Computed values

PBE+D3(BJ) run on CuCl2 (Fm-3m) finished: atomic volume = 19 Å³ per atom [experimental value: CuCl2 (C2/m): volume = 21.92 Å³/atom (diffraction)]
DFT-LDA run on AuAg9In2 (Cmmm) (remark: doubtful: it includes the strain energy of another functional's geometry) finished: formation energy = 0.0 eV/atom
DFT (PBEsol) run on ordered Mg0.125Cd0.375Zn0.5O (P3m1) finished: atomic volume = 13 Å³ per atom
AM05 run on NbMo2CrN4 (P2/m), (100) in-plane biaxial strain of +3% finished: electronic density of states near the Fermi level (within about 0.2 eV) = 0.511 states/eV per atom, electron spin polarization in an energy window around EF = 5.53 %, largest on-site spin moment = 1.343 Bohr magnetons
MACE-MPA-0 (machine-learned potential) run on SrBaHf2O6 (Fm-3m) finished: Hill-averaged shear modulus GH = 98.65 GPa, Young's modulus E in the Hill approximation = 246.1 GPa, elastic constant C11 = 316.9 GPa, elastic constant C12 = 84.76 GPa, elastic constant C44 = 88.49 GPa, polycrystalline Poisson's ratio ν (Hill average) = 0.247
PET-OMat-S (machine-learned potential) run on Ga2AlN3 (P3m1) finished: atomic volume = 11 Å³ per atom
PBE0@PBE run on arsenic trisulfide, 2D form, lattice parameters set to As2Se3 values finished: computed electronic band gap = 1.9 eV
HSE06@PBE run on ordered Ga0.5Al0.5N (P3m1), (0001) in-plane biaxial strain of -1.2% finished: computed electronic band gap = 3.9 eV
DFT-LDA run on Zn5S3Se2 (R3m) finished: atomic volume = 20 Å³ per atom
r2SCAN meta-GGA run on CaLaAuSi3 (Amm2) finished: unit cell dimension a = 4.246 Å, unit cell dimension b = 8.767 Å, cell parameter along the c axis = 14.21 Å, calculated density = 5.781 g/cm3, average nearest-neighbor distance = 2.641 Å, minimum first-shell coordination distance d_min of La = 3.149 Å
PET-OMat-S (machine-learned potential) run on ordered Hg0.75Zn0.25S0.25Se0.75 (R3m), lattice parameters set to Cd3ZnSSe3 values finished: B0 = 51 GPa
MACE-MPA-0 (machine-learned potential) run on diniobium carbide (P-3m1), +2.4% biaxial strain in (0001), no Poisson relaxation finished: strain energy = 24.95 meV atom⁻¹, ⟨σ∥⟩ (tension positive) = 10.90 GPa
PW91 run on wurtzite copper(I) chloride, (0001) in-plane biaxial strain of +0.5% finished: atomic volume = 20 Å³ per atom [experimental value: unstrained CuCl (P63mc): volume = 21.25 Å³/atom (diffraction)]
DFT (PBEsol) run on Na6BiSbO8 (P2), (100) in-plane biaxial strain of -4.5% finished: average electron effective mass = 0.43 m_0
r2SCAN meta-GGA run on rock-salt TiN (Fm-3m) finished: electronic density of states near the Fermi level (within about 0.2 eV) = 0.408 states/eV per atom, mean Fermi speed = 7.311 10⁵ m/s, Hill-averaged shear modulus GH = 199.1 GPa, Young's modulus E in the Hill approximation = 487.9 GPa, elastic constant C11 = 614.0 GPa, elastic constant C12 = 137.6 GPa [experimental value: shear modulus = 210 GPa (polycrystal, 298 K), Young's modulus = 440 GPa, C11 = 625 GPa (cubic), C12 = 165 GPa (cubic)]
revPBE+D3 run on Ga6PAs5 (P3m1) finished: computed min. direct gap = 0.788 eV
DFT (PBE) run on ordered CoGe0.5Si0.5 (P2_1/m) finished: calculated density = 7.257 g/cm3, average nearest-neighbor distance = 2.309 Å, unit cell dimension a = 5.393 Å, unit cell dimension b = 3.039 Å, cell parameter along the c axis = 6.103 Å, β angle of the conventional unit cell = 90.20 deg
DFT (PBE) run on zinc-blende GaN (F-43m), +1.5% uniaxial strain along [001] finished: average electron effective mass = 0.14 m_0 [experimental value: unstrained GaN (zincblende, F-43m): electron mass = 0.15 m_e]
MS2 run on ordered Ga0.75Al0.25As (Pc) (remark: doubtful: it includes the strain energy of another functional's geometry) finished: E − E(Pmm2 ordering) = 0.002 meV atom⁻¹
DFT-LDA run on ordered In0.5Ga0.5N (P3m1) finished: wavenumber of the lowest-lying optical phonon at the Brillouin zone centre (negative if imaginary) = 102.2 1/cm
SevenNet-0+D3(BJ) (machine-learned potential) run on ordered WS0.5Se0.5Te (P3m1), (0001) in-plane biaxial strain of -1.5% finished: atomic volume = 21 Å³ per atom
DFT (PBE) run on silicon carbide (P6_3mc) finished: computed min. direct gap = 3.073 eV [experimental value: SiC (3C, F-43m): smallest direct gap = 6.0 eV (298 K)]
PW91 run on ordered Cd0.75Zn0.25Se (P3m1) finished: atomic volume = 28 Å³ per atom
DFT (PBE) run on KNaPbN2 (P-4m2), under uniaxial strain of -0.75% in the [110] direction finished: average strain perpendicular to the loading direction = 0.132 %